DFT results

Mg3Be2N3F (space group P21/m)
functional: GW (G0W0@r²SCAN)
calculated band-gap energy: 4.19 eV

ThRhSb (space group F-43m)
functional: r²SCAN
calculated band-gap energy: 0.91 eV

BaLaGa3O7 (space group Cmm2)
functional: HSE06
calculated band-gap energy: 5.12 eV

TlYO3 (space group P-3c1)
functional: G0W0 with spin-orbit coupling
calculated band-gap energy: 2.38 eV

HgTiO3 (space group R-3c)
functional: HSE06
calculated band-gap energy: 2.79 eV

Tl2CdTaS2 (space group R3m)
functional: r²SCAN+rVV10
calculated band-gap energy: 0.00 eV

LiGeAsO5 (space group C2/m)
functional: r²SCAN
calculated band-gap energy: 4.01 eV

AlN (space group Pmn21)
functional: HSE06
calculated band-gap energy: 5.38 eV
experiment: AlN (wurtzite, P63mc): band gap = 6.2 eV (300 K, direct)

PbSc3Te6 (space group C2/m)
functional: GGA-PBEsol
calculated band-gap energy: 0.00 eV

BiAsO4 (space group I41/a)
functional: HSE06
calculated band-gap energy: 4.38 eV

lithium metatitanate (space group Imm2)
functional: r²SCAN+U
calculated band-gap energy: 3.03 eV

Pt3WO6 (space group R-3)
functional: HSE06
calculated band-gap energy: 0.69 eV

Na4MgWO6 (space group C2)
functional: HSE06
calculated band-gap energy: 5.06 eV

aluminum tantalate (space group I41md)
functional: HSE06
calculated band-gap energy: 4.31 eV

MgSi2P2Cl2 (space group R-3m)
functional: r²SCAN+rVV10
calculated band-gap energy: 1.17 eV

GaAsO4 (space group I41md)
functional: HSE06
calculated band-gap energy: 2.38 eV

La4Si2O7Te3 (space group I41/amd)
functional: r²SCANh
calculated band-gap energy: 2.73 eV

ScTi5N6 (space group C2/m)
functional: r²SCAN
calculated band-gap energy: 0.00 eV

Sn3I4Cl2 (space group Pnma)
functional: rev-vdW-DF2
calculated band-gap energy: 2.21 eV

In2Ga3O6N (space group P63mc)
functional: HSE06
calculated band-gap energy: 2.43 eV

Ge2TeSe (space group R3m)
functional: HSE06
calculated band-gap energy: 0.76 eV

ThMo6Se2S6 (space group R-3)
functional: HSE06
calculated band-gap energy: 1.30 eV

Ge3Te2O12 (space group R-3)
functional: r²SCAN
calculated band-gap energy: 2.90 eV

GaAlSi2As2 (space group P3m1)
functional: DD-r²SCANH with spin-orbit coupling
calculated band-gap energy: 1.57 eV

Na4Ca2O (space group P-3m1)
functional: r²SCAN
calculated band-gap energy: 0.00 eV

AgI (space group Fm-3m)
functional: HSE06 with spin-orbit coupling
calculated band-gap energy: 1.45 eV
experiment: AgI (wurtzite, P63mc): band gap = 2.8 eV (300 K)

gallium antimonide
functional: HSEsol
calculated band-gap energy: 0.89 eV
experiment: band gap = 0.81 eV (zinc blende, 0 K, temperature-dependent photoluminescence)

PbCdTeSe (space group R3m)
functional: HSE06+D3
calculated band-gap energy: 0.41 eV

MgHgO2 (space group R-3m)
functional: HSE06
calculated band-gap energy: 3.30 eV

Re3Ni (space group P63/mmc)
functional: r²SCAN
calculated band-gap energy: 0.00 eV

Si(SeO3)2 (space group P42/m)
functional: HSE06+D3
calculated band-gap energy: 5.44 eV

BiHfTaMoS6 (space group P63/m)
functional: GGA-PBEsol
calculated band-gap energy: 0.26 eV